First-principles data

formula	space group	functional	result	expt.
RuBaBH	#129	DFT (PBEsol)	smallest principal value of the phonon-limited resistivity tensor at 300 K 118.21 μΩ·cm; ratio of the largest to the smallest principal resistivity 69.45; phonon-limited electrical resistivity at 77 K from the Ziman formula 30.41 μΩ·cm; temperature coefficient of the phonon-limited resistivity at 300 K 0.37 % per K; electron momentum relaxation time at 300 K (Drude model) 10.0 fs; PBEsol plasma energy 1.67 eV	-
AgPt₅Si	#123	DFT (r2SCAN)	smallest principal value of the phonon-limited resistivity tensor at 300 K 12.50 μΩ·cm	-
CuMgGe	#129	DFT (r2SCAN)	smallest principal value of the phonon-limited resistivity tensor at 300 K 7.67 μΩ·cm; ratio of the largest to the smallest principal resistivity 1.77; r2SCAN electron-phonon resistivity at 77 K in the Ziman approximation 1.36 μΩ·cm; phonon-limited (1/ρ)(dρ/dT) at T = 300 K from r2SCAN 0.364 % per K; τ_Drude (300 K, r2SCAN) 15.1 fs; intraband plasma energy at the r2SCAN level 6.00 eV	-
Sc2RhPd	Fm-3m	DFT (PBEsol)	smallest principal value of the phonon-limited resistivity tensor at 300 K 7.72 μΩ·cm; ratio of the largest to the smallest principal resistivity 1.00; phonon-limited electrical resistivity at 77 K from the Ziman formula 1.37 μΩ·cm; temperature coefficient of the phonon-limited resistivity at 300 K 0.36 % per K; electron momentum relaxation time at 300 K (Drude model) 19.1 fs; PBEsol plasma energy 5.76 eV	-
hexagonal molybdenum phosphide	-	DFT (PBEsol)	smallest principal value of the phonon-limited resistivity tensor at 300 K 8.30 μΩ·cm; ratio of the largest to the smallest principal resistivity 1.39; phonon-limited electrical resistivity at 77 K from the Ziman formula 0.89 μΩ·cm; temperature coefficient of the phonon-limited resistivity at 300 K 0.41 % per K; electron momentum relaxation time at 300 K (Drude model) 15.5 fs; PBEsol plasma energy 5.56 eV	-
CaNi2As2	I4/mmm	DFT (PBEsol)	smallest principal value of the phonon-limited resistivity tensor at 300 K 15.87 μΩ·cm; ratio of the largest to the smallest principal resistivity 2.09; phonon-limited electrical resistivity at 77 K from the Ziman formula 4.83 μΩ·cm; temperature coefficient of the phonon-limited resistivity at 300 K 0.35 % per K; electron momentum relaxation time at 300 K (Drude model) 8.6 fs; PBEsol plasma energy 4.85 eV	plasma energy 4.34 eV (single crystal, in the basal plane, 300 K, ab-plane reflectance)
ZrHfB₂O	#160	DFT (PBEsol)	smallest principal value of the phonon-limited resistivity tensor at 300 K 9.92 μΩ·cm; ratio of the largest to the smallest principal resistivity 2.62; phonon-limited electrical resistivity at 77 K from the Ziman formula 1.06 μΩ·cm; temperature coefficient of the phonon-limited resistivity at 300 K 0.42 % per K; electron momentum relaxation time at 300 K (Drude model) 17.5 fs; PBEsol plasma energy 4.74 eV	-
HfCd	P4/nmm	DFT (PBEsol)	smallest principal value of the phonon-limited resistivity tensor at 300 K 20.62 μΩ·cm; ratio of the largest to the smallest principal resistivity 1.37; phonon-limited electrical resistivity at 77 K from the Ziman formula 4.47 μΩ·cm; temperature coefficient of the phonon-limited resistivity at 300 K 0.35 % per K; electron momentum relaxation time at 300 K (Drude model) 9.7 fs; PBEsol plasma energy 4.73 eV	-